* LaPt2Ag3 (P6/mmm): PBEsol (remark: without LO-TO splitting) highest phonon wavenumber at q = 0 (without LO–TO splitting) 258 cm-1
* Ta$_{2}$Nb$_{2}$AsN$_{3}$ (#25), +1.6% biaxial strain in the (001) plane, other dimensions held: MACE-MPA-0 (machine-learned potential) (remark: doubtful: it relaxed to a cell whose proportions differ from the given one's by over 8%; without LO-TO splitting) highest phonon wavenumber at q = 0 (without LO–TO splitting) 431 cm-1
* ordered Ge$_{0.25}$Si$_{0.75}$ (#122): r²SCAN (remark: without LO-TO splitting) highest phonon wavenumber at q = 0 (without LO–TO splitting) 501 cm-1 [observed: Ge0.25Si0.75 (diamond-type random alloy, Fd-3m): highest zone-centre phonon 502 cm⁻¹ (film, 300 K, Raman scattering)]
* stannite CZGeS, +2.4% uniaxial strain along [001]: HISS (remark: without LO-TO splitting) highest phonon wavenumber at q = 0 (without LO–TO splitting) 406 cm-1
* CsBrF$_{2}$ (#194): r²SCAN (remark: without LO-TO splitting) highest phonon wavenumber at q = 0 (without LO–TO splitting) 495 cm-1
* TlAlS2 (C2/c): MACE-MPA-0 (machine-learned potential) (remark: doubtful: it relaxed to a cell whose proportions differ from the given one's by over 8%; without LO-TO splitting) highest phonon wavenumber at q = 0 (without LO–TO splitting) 452 cm-1
* calcium disulphide (#71): PBEsol (remark: without LO-TO splitting) highest phonon wavenumber at q = 0 (without LO–TO splitting) 416 cm-1
* Ca2In3GaTe8 (Pm), +3.6% biaxial strain in the (010) plane: PET-OMat-S (machine-learned potential) (remark: without LO-TO splitting) highest phonon wavenumber at q = 0 (without LO–TO splitting) 195 cm-1
* stannite Cu$_{2}$CdSiTe$_{4}$: LDA (remark: without LO-TO splitting) highest phonon wavenumber at q = 0 (without LO–TO splitting) 357 cm-1
* GaIn$_{3}$N$_{3}$As (#156): HSE06 (remark: without LO-TO splitting) highest phonon wavenumber at q = 0 (without LO–TO splitting) 615 cm-1
* LaRu$_{2}$GeP (#107), -1% biaxial strain in the (001) plane: r²SCAN (remark: without LO-TO splitting) highest phonon wavenumber at q = 0 (without LO–TO splitting) 370 cm-1
* ordered KAl$_{0.5}$In$_{0.5}$O$_{2}$ (#10): r²SCAN (remark: without LO-TO splitting) highest phonon wavenumber at q = 0 (without LO–TO splitting) 568 cm-1